Computed values

Crystal, Space group, System, Method, Remark, Result, lab value
ordered BeSn₀.₅Ge₀.₅P₀.₅As₁.₅, #1, at 0.5 GPa, DFT-HSE06, -, calculated energy band gap 1.34 eV, -
D019 Fe₃Ge, #194, -, DFT (LDA), -, V/N 11.0 A^3/atom, volume 12.21 Å³/atom (diffraction)
HfSnSe2Te2, P3m1, at 1.5 GPa, HSE06+D3(BJ), -, calculated energy band gap 0.00 eV, -
AgAuGa2Se8, P-1, -, MACE-MPA-0 (machine-learned potential), without LO-TO splitting, highest phonon wavenumber at q = 0 (without LO–TO splitting) 211 cm^-1, -
TaHfW2, Fm-3m, -, DFT-r2SCAN, -, V/N 17.5 A^3/atom, -
SrSiV₂O₈, #164, -, DFT-HSE06, doubtful: the cell's symmetry or starting geometry may have kept it from a lower structure, "calculated direct gap E_g,dir 4.489 eV", -
Mo2SSe3, P3m1, +3% biaxial strain in the (0001) plane, r²SCAN+D3(BJ), -, V/N 20.7 A^3/atom, -
Lu-Cu-Ni-In compound LuCu₂Ni₂In, #115, -, DFT-PBEsol, -, heat of formation -0.35 eV atom⁻¹, -
NaRuFeP2, I-4m2, -, DFT-r2SCAN, -, heat of formation -0.52 eV atom⁻¹, -
Au2MnSiS3Te, Cm, -, DFT-r2SCAN, -, maximum site-projected spin moment 4.296 μ_B, -
Cu₃As₂O₈, #2, -1.5% uniaxial strain along [100], DFT-HSE06, not the ground state, net magnetization 0.23 Bohr magnetons per atom, -
Ruddlesden–Popper Sr₃Ru₂O₇, #139, +1% biaxial strain in the (110) plane, DFT-PBEsol, doubtful, elastic strain energy 2.150 meV/atom; average of the two in-plane principal stresses (tension taken as positive) 2.081 GPa, -
AgVI4, C2, -, DFT-HSE06, -, maximum site-projected spin moment 1.948 μ_B, -
ordered Ge₀.₅Sn₀.₅Se₀.₅Te₀.₅, #186, -, vdW-DF, doubtful: it includes the strain energy of another functional's geometry, heat of formation -0.14 eV atom⁻¹, -
Au-Sn-Bi compound AuSnBi, #215, -, DFT-PBEsol, doubtful, DOS within ~0.4 eV of E_F 0.495 states/eV per atom, -
Ga₂AlN₂P, #156, -, PET-OMat-S (machine-learned potential), -, B_0 123 GPa, -